1. GaNb₆Ti (Amm2): HSE06 hybrid DFT density of states within about 0.2 eV of the Fermi energy 0.886 states/eV per atom
2. Ga3NPSb (P3m1), at 2 GPa: DFT-LDA density of states within about 0.2 eV of the Fermi energy 0.175 states/eV per atom
3. ScRhFeCd (F-43m): HISS atomic volume 16.7 A^3/atom
4. V₂NbC₂ (R-3m): GGA-PBEsol density of states within about 0.2 eV of the Fermi energy 0.520 states/eV per atom, arithmetic mean of the Voigt and Reuss shear moduli 137.3 GPa, Young's modulus E in the Hill approximation 347.6 GPa, C11 483.1 GPa, C12 113.8 GPa, C13 148.8 GPa
5. InZn₂Hf₃ (P4/mmm), uniaxial strain ∥ [001]: -0.5%: WC density of states within about 0.2 eV of the Fermi energy 0.775 states/eV per atom
6. Al2SnSe (I-42d): PET-OMat-S (machine-learned potential) atomic volume 27.7 A^3/atom
7. Mg2Sn2P3As (C2): SOGGA (remark: doubtful) average ε∞ 9.974, n_avg (long-wavelength limit, mean over directions) 3.158
8. AlBN₂ (Pmn2₁), under biaxial strain of +3% in the (100) plane, other dimensions fixed: HSE06 hybrid DFT computed E_gap 5.30 eV
9. Cs2GeCl5I (I4mm), +0.75% biaxial strain in the (110) plane: HISS computed min. direct gap 2.590 eV
10. Pt₂YCa (P4/mmm): SG4 atomic volume 20.6 A^3/atom
11. Au₂CaSi (R-3m), in the CaCu₂Si lattice: optB88-vdW density of states within about 0.2 eV of the Fermi energy 0.379 states/eV per atom, Fermi-surface average of vF 8.372 10⁵ m/s
12. ScGa₂AsS₃ (Cm): SevenNet-0 (machine-learned potential) arithmetic mean of the Voigt and Reuss shear moduli 11.94 GPa, Young's modulus E in the Hill approximation 31.41 GPa, VRH Poisson's ratio 0.315, vL (polycrystal) 3.621 km/s, speed of sound (shear waves, polycrystal) 1.882 km/s, Debye temperature (elastic) 214.4 K
13. Bi₂Au₃K₂Cs (R-3m): r2SCAN meta-GGA hole effective mass mh* harmonically averaged over directions 0.320 m0
14. HgSnSeTe (P3m1): r2SCAN meta-GGA density of states within about 0.4 eV of the Fermi energy 0.212 states/eV per atom
15. Rb2Mg2PSb (P4mm): AM05 formation energy per atom -0.60 eV/atom
16. In₂ZnMgSr (I-4m2): GGA-PBEsol density of states within about 0.2 eV of the Fermi energy 0.455 states/eV per atom, arithmetic mean of the Voigt and Reuss shear moduli 17.74 GPa, Young's modulus E in the Hill approximation 46.80 GPa, C11 56.24 GPa, C12 32.71 GPa, C13 36.80 GPa
17. PdMo₃Se₈ (R-3): WC magnetic moment 0.31 Bohr magnetons per atom
18. GaPt₂Al₄Si (P-6m2): r2SCAN meta-GGA atomic volume 16.0 A^3/atom
19. rock-salt InN (Fm-3m), -1.6% biaxial strain in the (110) plane: HSE06 hybrid DFT (remark: without LO-TO splitting) ω_max(Γ) 339 cm^-1; vs observed: InN (F-43m): highest zone-centre phonon 457 cm⁻¹ (film, Raman scattering)
20. Al₂Fe₂Re₃Cr (Fmmm): GGA-PBEsol ρ 12.57 g/cm3, mean NN distance 2.537 Å, lattice parameter a 5.956 Å, b 8.217 Å, c lattice constant 8.380 Å, Cr–neighbour distance averaged over the 14 closest atoms 2.723 Å
21. B2S3 (Cmc21), +1% uniaxial strain along [100]: MGGAC computed min. direct gap 2.991 eV
22. W4GaGe (P4/mmm): HISS+SOC density of states within about 0.2 eV of the Fermi energy 0.576 states/eV per atom
23. ZnMgRb₂STe₂ (Cm): r2SCAN meta-GGA (remark: doubtful) effective mass of electrons 0.27 m0
24. CsKPb2O3 (C2): HSE06 hybrid DFT computed E_gap 2.58 eV